Hg4MgSeTe4 [R3m]; PET-OMAD-S (machine-learned potential); elastic constant C44 9.98 GPa; polycrystalline Poisson's ratio ν (Hill average) 0.374; speed of sound (longitudinal, polycrystalline) 2.807 km/s; shear sound speed (polycrystalline) 1.260 km/s; Debye temperature ΘD from the average sound velocity 131.8 K
ScZn2 [P6/mmm]; DFT-PBEsol; mean atomic volume 17 Å³ per atom
Mo8W [I4/mmm], +1.2% biaxial strain in the (100) plane; BEEF-vdW; density of states N(E) averaged over approximately EF ± 0.2 eV 0.626 states/eV per atom
Al4Pd3CuZr4 [P2/m]; DFT-r2SCAN; average distance from Cu to its 6 nearest neighbors 2.611 Å; average distance from Pd to its 6 nearest neighbors 2.625 Å
zincblende cadmium telluride; AFQMC; energy of cohesion 2.295 eV per atom; vs measured: cohesive energy 2.06 eV per atom (heats of formation)
Mg3CdO4 [C2/m]; DFT-PBEsol; shear sound speed (polycrystalline) 4.240 km/s; Debye temperature ΘD from the average sound velocity 642.9 K
Ge2Si2C [R3m], -1.2% biaxial strain in the (0001) plane; DFT-r2SCAN (remark: without LO-TO splitting); ω_max(Γ) 774 cm^-1
Ag3ZnBa [I4mm]; PET-OMat-S (machine-learned potential); bulk elastic modulus 47 GPa
KCsSbH [P3m1]; DFT-r2SCAN; E_f -0.4 eV per atom
RuTa2 [I4/mmm]; DFT-PBEsol; product of resistivity and electron mean free path in the ab plane 7.021 10⁻¹⁶ Ω m²; ρλ product along [001] 10.91 10⁻¹⁶ Ω m²
Cu2ZnSnSe4 (CZTSe) [P-42m]; DFT-HSE06; mean atomic volume 23 Å³ per atom; vs measured: Cu2ZnSnSe4 (I-42m): volume 22.93 Å³/atom (diffraction)
CdCa2I5Br [Cm]; r²SCAN+D3(BJ) (remark: doubtful); me* 0.72 m_0
BiTlF4 [P4/mmm]; SCAN; E_f -2.3 eV per atom
ZnSe (zinc selenide) [P3m1], +1% biaxial strain in the (0001) plane; DFT-r2SCAN; lowest zone-centre optic mode frequency (negative when imaginary) 26.26 cm^-1; mean electronic dielectric constant ε∞ 6.367; n_avg (long-wavelength limit, mean over directions) 2.523; vs measured: unstrained ZnSe (F-43m): electronic permittivity 5.7, refractive index 2.4 (infrared)
ZrCdRbCsO4 [I-4]; DFT (LDA); Hill shear modulus 8.89 GPa; E_VRH 24.99 GPa; elastic constant C11 88.25 GPa; elastic constant C12 41.05 GPa; elastic constant C13 47.75 GPa; elastic constant C33 40.05 GPa
PbCa4Te5 [I4/mmm]; PET-OMAD-S (machine-learned potential); E_f -1.4 eV per atom
Rh3Ti2Y [P4/mmm]; DFT-HSE06 (remark: doubtful); density of states N(E) averaged over approximately EF ± 0.2 eV 0.273 states/eV per atom
Hf2ZrAgN [P4/mmm]; PET-OMat-S (machine-learned potential); lowest zone-centre optic mode frequency (negative when imaginary) 103.6 cm^-1
GaPt3 [R-3m]; AM05; density of states N(E) averaged over approximately EF ± 0.4 eV 0.575 states/eV per atom
BiIn4 [P-3m1], -0.8% uniaxial strain along [1-100]; MACE-MPA-0 (machine-learned potential) (remark: without LO-TO splitting); ω_max(Γ) 89 cm^-1
Li2O (lithium oxide) [Fm-3m], +0.8% biaxial strain in the (110) plane; DFT-r2SCAN; theoretical Eg^dir 6.081 eV
BiTaO4 (bismuth tantalate) [Cmc21]; DFT-r2SCAN; mean electronic dielectric constant ε∞ 5.493; n_avg (long-wavelength limit, mean over directions) 2.344
ordered MoSn1.5Si0.5 [Fmm2]; DFT-PBEsol; E_f 0.0 eV per atom
AlB2-type zirconium diboride [P6/mmm]; optPBE-vdW; mean atomic volume 10 Å³ per atom; vs measured: volume 10.18 Å³/atom (diffraction)